With DFT (LDA), we obtain for NiB (C2/m) a volume of 8 Å³/atom. Experimentally, NiB (Cmcm) has a volume of 8.02 Å³/atom (diffraction). Calculations on cubic cadmium(II) sulfide (F-43m) with DFT (r2SCAN) yield a volume of 25 Å³/atom. In experiments on it, the volume is 24.81 Å³/atom (diffraction). With MACE-MPA-0 (machine-learned potential), we obtain for CaVSb2 (R3m) (remark: doubtful: it relaxed to a cell whose proportions differ from the given one's by over 8%) a volume of 26 Å³/atom. With r2SCAN+rVV10, we obtain for K2Ca2IBr5 (P1) a volume of 37 Å³/atom. With BEEF-vdW, we obtain for Pt3Al (I4/mcm) a volume of 15 Å³/atom. With DFT (LDA), we obtain for Mg2AsP7 (P1) (biaxial ε_∥ = -1%, (001) plane) a volume of 19 Å³/atom. With optB86b-vdW, we obtain for LiAg2SO4F (P-42m) a volume of 13 Å³/atom. With DFT-PBEsol, we obtain for HfV3Pt4 (I4mm) a volume of 15 Å³/atom. With SevenNet-l3i5 (machine-learned potential), we obtain for KCuCl2 (R-3m) (biaxial ε_∥ = +1%, (0001) plane) a volume of 39 Å³/atom. With rigid-ion Morse (force field), we obtain for Sr2Zn3O5 (Immm) a volume of 13 Å³/atom. With r2SCAN+rVV10, we obtain for LaZn2Al2 (I4/mmm) a volume of 20 Å³/atom. Experimentally, LaZn2Al2 (I4/mmm) has a volume of 20.29 Å³/atom (diffraction). With MACE-MPA-0 (machine-learned potential), we obtain for rhombohedral trinickel carbide (uniaxially strained by +1% along [11-20]) a volume of 10 Å³/atom. Calculations on Sr2P (R-3m) with DFT (LDA) yield a volume of 39 Å³/atom. Calculations on VCo3Al2 (P4/mmm) with HISS (remark: doubtful) yield a volume of 12 Å³/atom. With hybrid DFT (HSE06), we obtain for Ti3WN2 (Imma) a volume of 12 Å³/atom. Calculations on SrAuSb (P-6m2) (uniaxially strained by +0.8% along [11-20]) with hybrid DFT (HSE06) yield a volume of 28 Å³/atom. When unstrained SrAuSb (P63/mmc) is measured, the volume is 27.40 Å³/atom (diffraction). With DFT (r2SCAN), we obtain for InGa3Sb4 (P-43m) a volume of 30 Å³/atom. With DFT (r2SCAN), we obtain for In3Al2P3Sb2 (R3m) a volume of 27 Å³/atom. Calculations on Sc2PBi (P63/mmc) (+0.5% biaxial strain in the (11-20) plane) with hybrid DFT (HSE06) yield a volume of 23 Å³/atom. With B3LYP, we obtain for CaMnS2O8 (C2/m) a volume of 13 Å³/atom. With hybrid DFT (HSE06), we obtain for Ta5Ru (Cmmm) (uniaxially strained by +4.5% along [100]) a volume of 17 Å³/atom. Calculations on La2NiZnC (P4/mmm) with DFT (LDA) yield a volume of 20 Å³/atom. Calculations on Si5C2Ge3 (R3m) (under 8 GPa pressure) with DFT (r2SCAN) yield a volume of 15 Å³/atom. With hybrid DFT (HSE06), we obtain for Mg8SeSTe6 (Pm) a volume of 31 Å³/atom.